Calculated properties

PBE predicts that rock-salt InN has a cell volume per atom of 13 Å³/atom. In the lab, InN (P63mc) shows a volume of 15.39 Å³/atom (diffraction).

revPBE gives Li1 Zn2 [P6/mmm] a cell volume per atom of 16 Å³/atom.

MACE-MPA-0 (machine-learned potential) gives F4 Li2 Mn1 [Cmmm] (remark: without LO-TO splitting) an ω<sub>max</sub>(Γ) of 488 cm⁻¹.

r²SCAN gives Bi1 Fe1 O3 [R3c] (spins ferromagnetic) a density of states within about 0.2 eV of the Fermi energy of 0.240 states/eV per atom, a spin polarization near E<sub>F</sub> of -19.07 % and a maximum atom-resolved spin moment of 4.103 Bohr magnetons. In the lab, Bi1 Fe1 O3 (rhombohedrally distorted perovskite, R3c) shows an ordered moment of 4.11 μB (single crystal, for Fe).

PBE gives Nb2 O8 Ta1 V1 [P2/m] (-1% uniaxial strain along [100]) a computed electronic band gap of 0.0 eV.

HSE06@PBE predicts that Mg1 O2 Zn1 [P3m1] (-1% uniaxial strain along [1-100]) has a computed smallest direct gap of 3.447 eV. As measured, Mg1 O2 Zn1 (alloy, P63mc) has a band gap of 4.5 eV (film).

r²SCAN gives CdPbSSe [Pmm2] a density of 5.576 g/cm3, a mean nearest-neighbour (NN) spacing of 2.667 angstrom, a lattice constant a of 4.340 angstrom, a b of 4.560 angstrom, a c-axis length of 6.481 angstrom and an average of the 4 shortest interatomic distances from the Pb site of 2.894 angstrom.

PBEsol gives Hf1 O3 Pb1 [P4mm] a frequency of the lowest Γ-point optical mode (negative values denote imaginary frequencies) of -53.56 cm⁻¹, an average ε<sub>∞</sub> of 6.117, a n<sub>∞</sub> (orientational average) of 2.473 and a linear birefringence (e-ray index minus o-ray index) of -0.075.

r²SCAN predicts that C5 Si3 Ti2 [R3m] (-0.8% uniaxial strain along [1-100]) has an average strain perpendicular to the loading direction of 0.171 %.

HSE06@PBE gives CdHg3Cl8 [P-42m] a computed smallest direct gap of 3.098 eV.

PET-MAD-S 1.6 (machine-learned potential) predicts that Hg1 Mg1 Se2 [P3m1] has a cell volume per atom of 28 Å³/atom.

r²SCAN gives Pb1 Si1 [P6<sub>3</sub>mc] (remark: doubtful: it includes the strain energy of another functional's geometry) a ΔH<sub>f</sub> of 0.4 eV/atom.

HSE06@PBE predicts that B20 RuGe [P213] (remark: doubtful: the step to a band edge, which was taken from another method's bands, may not hold here) has a computed electronic band gap of 0.2 eV. As measured, it has a band gap of 0.15 eV (B20 cubic, ceramic, electrical resistivity).

r²SCAN predicts that Ag2 Sr1 Zn2 [I4/mmm] has a density of states within about 0.2 eV of the Fermi energy of 0.431 states/eV per atom.

r²SCAN gives Sr2TiZrO6 [P4/mmm] a density of 5.190 g/cm3, a mean nearest-neighbour (NN) spacing of 2.151 angstrom, a lattice constant a of 5.688 angstrom, a c-axis length of 4.058 angstrom and an average of the 12 shortest interatomic distances from the Sr site of 2.853 angstrom.

r²SCAN gives MnPBr [Pca21] (spins ferromagnetic) a net spin moment of 1.0 μB/atom.